Q: What does PBE0@PBE give for chernovite-(Y) (yttrium arsenate) (-0.8% axial strain in the [100] direction)?
A: The theoretical band gap is 6.42 eV.

Task: estimate the PBE0@PBE result for SnSiO4 (I41/a).
Answer: theoretical band gap 4.20 eV

Task: estimate the DFT (PBE) result for Ga2AlN3 (P63mc).
Answer: theoretical band gap 2.51 eV
In experiments on Ga2AlN3 (alloy, P63mc), the band gap is 4.09 eV (film, photoluminescence peak).

Task: estimate the PBE0@PBE result for La2HfN2S2 (P-6m2).
Answer: theoretical band gap 1.77 eV

Q: What does DFT (LDA) give for WAl (P4/mmm)?
A: The theoretical band gap is 0.00 eV.

Task: estimate the DFT (PBEsol) result for Au5Sb (R32) (-1.6% equibiaxial strain in (0001)).
Answer: theoretical band gap 0.00 eV

Q: What does SCAN give for NiGe (nickel germanide) (F-43m)?
A: The theoretical band gap is 0.00 eV.

Task: estimate the PBE+SOC result for rock-salt mercuric telluride (Fm-3m).
Answer: theoretical band gap 0.00 eV
Experiment gives HgTe (F-43m) a band gap of 0.0 eV (300 K).

Task: estimate the PBE0@PBE result for a 2D sheet of GeSb2SeTe3 (in-plane uniaxial ε = +3.6%, ⊥ shortest lattice translation).
Answer: theoretical band gap 1.33 eV

Task: estimate the DFT (r2SCAN) result for CaBaTi2O6 (P4mm).
Answer: theoretical band gap 2.23 eV

Task: estimate the r2SCANh result for Ti2PtNiGe2 (P-4m2).
Answer: theoretical band gap 0.86 eV

Q: What does DFT (PBEsol) give for MgSb2 (I4/mmm)?
A: The theoretical band gap is 0.00 eV.

Task: estimate the hybrid DFT (HSE06) result for GeSn3O8 (P2/m).
Answer: theoretical band gap 2.82 eV

Q: What does rev-vdW-DF2 give for CdCl2-type CoCl2 (R-3m) (-2.25% biaxial strain in the (0001) plane, other dimensions held)?
A: The theoretical band gap is 0.00 eV.
In experiments on unstrained CoCl2 (R-3m), the optical gap is 3.35 eV (single crystal, charge-transfer absorption edge).

Task: estimate the DFT (LDA) result for InVTe4 (P-6m2) (spins alternating (0001) planes).
Answer: theoretical band gap 0.00 eV

Task: estimate the HSE06@PBE result for SnGe3SSe3 (Pm) (+3.6% uniaxial strain along [010]).
Answer: theoretical band gap 1.25 eV